Calculated properties

Ti₉Au₂Si₂C₄N₂ (R3̄m, no. 166) was studied in r2SCAN, where its heat of formation equals -1.1 eV per atom.
Within r2SCAN+rVV10, K₃SbSe₃S (R3c, no. 161) is found to have a net magnetization of 0.0 μB/atom.
ZnSnP₂ (Pmc2₁, no. 26) was studied in r2SCAN, where its incompressibility equals 74 GPa. In experiments on ZnSnP2 (chalcopyrite, I-42d), the bulk modulus is 69.4 GPa (298 K).
BaHfN₂ (P4/nmm, no. 129) was studied in a search for surface states (r2SCAN), where its theoretical total extent of surface states into the band gap equals 0.37 eV, its theoretical extension of filled surface states into the gap from the valence band edge equals 0.00 eV and its theoretical in-gap extent of unoccupied surface states below the bulk CBM equals 0.37 eV.
Within r2SCAN+U, La₂WO₆ (P2₁/c, no. 14) is found to have a shear modulus of elasticity of 54 GPa and a Young's modulus of elasticity of 143 GPa.
PbBi₁₄TcAs₈S₁₂ (Cm, no. 8) was studied in HSE06, where its theoretical E_g equals 0.9 eV.
Within r2SCAN+rVV10, ordered PtSe₁.₅S₀.₅ (P3̄m1, no. 164) is found to have a calculated density of 8.82 g/cm³, a decomposition energy ΔE_d (compound minus competing phases) of 4 meV per atom and a cohesive energy of the solid of 4.34 eV per atom.
rock-salt YN was studied in r2SCAN+rVV10, where its heat of formation equals -2.0 eV per atom. As measured, it has a formation enthalpy of -299.2 kJ/mol (cubic, 298 K).
Within HSE06, EuF2 (Pnma) is found to have a theoretical E_g of 3.1 eV.
Sr₃SnO (R3̄m, no. 166) was studied in r2SCAN+rVV10, where its net magnetization equals 0.0 μB/atom.
Within r2SCAN, YAl₃C₃ (R3̄m, no. 166) is found to have a net magnetization of 0.0 μB/atom.
a (110)-oriented B₂AsP surface (Pna2₁, no. 33) was studied in r2SCAN+rVV10, where its surface formation energy equals 1.7 J/m².
Within r2SCAN, NaTaN₂ (P4₁2₁2, no. 92) is found to have a volume per atom of 16 Å^3/atom.
Within a Pourbaix diagram (r2SCAN+rVV10, with tabulated energies of ions and oxides), rock-salt YSb (Fm3̄m, no. 225) (pH: 7) is found to have an aqueous decomposition free energy ΔG_pbx at 0 V and pH 7 of 1.70 eV per atom, a fraction of atoms, not counting oxygen and hydrogen, that pass into solution or the gas phase at pH 7 and a potential of 0 V of 50 % and a Pilling–Bedworth ratio for the O-containing solids formed at pH 7 and 0 V of 0.0.
Within r2SCAN, a (0001)-oriented CaBe₂As₂ surface (P3̄m1, no. 164) is found to have a surface formation energy of 0.6 J/m².
Within r2SCAN, a (011)-oriented NbV₃O₁₀ surface (Pmn2₁, no. 31) is found to have a surface formation energy of 0.4 J/m².
Ca5MgWO6F6 (P1) was studied in r2SCAN, where its volume per atom equals 13 Å^3/atom.
Within r2SCAN+U, LuCoO₃ (P6₃cm, no. 185) (remark: the magnetic order is undecided) is found to have a net magnetization of 0.0 μB/atom.
Y₂Ni₂O₇ (P1̄, no. 2) was studied in r2SCAN, where its incompressibility equals 77 GPa.
Within vdW-DF3-opt2, W3Se2S4 (Cm) is found to have an area-normalized exfoliation energy of 23.3 meV/Å².
Within r2SCAN+U, Mg₃NiO₄ (P4/m, no. 83) is found to have a calculated density of 2.92 g/cm³ and a decomposition energy ΔE_d (compound minus competing phases) of 263 meV per atom.
RbYHf₂O₆ (P3̄1m, no. 162) was studied in r2SCAN+rVV10, where its volume per atom equals 19 Å^3/atom.
Mn4AuB4 (Immm) was studied in PBEsol, where its maximum local magnetic moment equals 1.57 μB, its saturation magnetic polarisation J_s equals 0.00 T, its Fermi-level spin polarization magnitude equals 0.00 % and its energetic preference for ferromagnetism over the lowest-lying alternative ordering equals -9 meV per magnetic atom.
Hf₂Te (P6₃/mmc, no. 194) (face: (0 0 1)) was studied in a learned potential, on slabs that it relaxed and DFT didn't, where its average surface energy of the equilibrium crystal shape from slabs relaxed with a machine-learned potential rather than DFT equals 1.47 J/m², its area fraction of the dominant facet family in the Wulff shape (MLIP-relaxed slabs, no DFT relaxation) equals 47 %, its flatness of the Wulff polyhedron based on surface slabs relaxed only with a machine-learned force field equals 1, its equilibrium morphology elongation (slabs optimised with an ML potential, not with DFT) equals 1, its sphericity Ψ of the Wulff construction from slabs optimized with a machine-learned interatomic potential and not with DFT equals 0.96 and its Wulff area fraction of {001} from slabs relaxed with a machine-learned potential and not with DFT equals 17 %.
Within r2SCAN+rVV10, TbYB4 (P6/mmm) is found to have a volume per atom of 12 Å^3/atom.
a (022̄1)-oriented NiCuSb₂ surface (P3̄m1, no. 164) (no spin) was studied in r2SCAN, where its surface formation energy equals 0.8 J/m².
BaHfSi₃O₉ (P6₃, no. 173) was studied in r2SCAN, where its shear modulus of elasticity equals 46 GPa and its Young's modulus of elasticity equals 116 GPa.
Y₆ZrTe₇ (R3̄, no. 148) was studied in r2SCAN+rVV10, where its net magnetization equals 0.0 μB/atom.
Nb₃Ru (Fm3̄m, no. 225) was studied in r2SCAN, where its net magnetization equals 0.0 μB/atom.
Mg₁₁CdZn₁₂O₂₄ (Pm, no. 6) was studied in r2SCAN+rVV10, where its electron DOS mass equals 0.29 m₀, its hole density-of-states effective mass equals 5.00 m₀, its minimum energy separation to the next conduction band for states near the CBM equals 2.20 eV, its m*_e along the lightest axis equals 0.29 m₀, its m_h* along the lightest direction equals 1.72 m₀ and its hole effective mass in the heaviest direction equals 9.31 m₀.
Within HSE06, Li₂NdCuOSeS (Pmmn, no. 59) (remark: 4f levels left out) is found to have a theoretical E_g of 3.0 eV.
BaPtGaO (P4/nmm, no. 129) was studied in r2SCAN, where its volume per atom equals 19 Å^3/atom.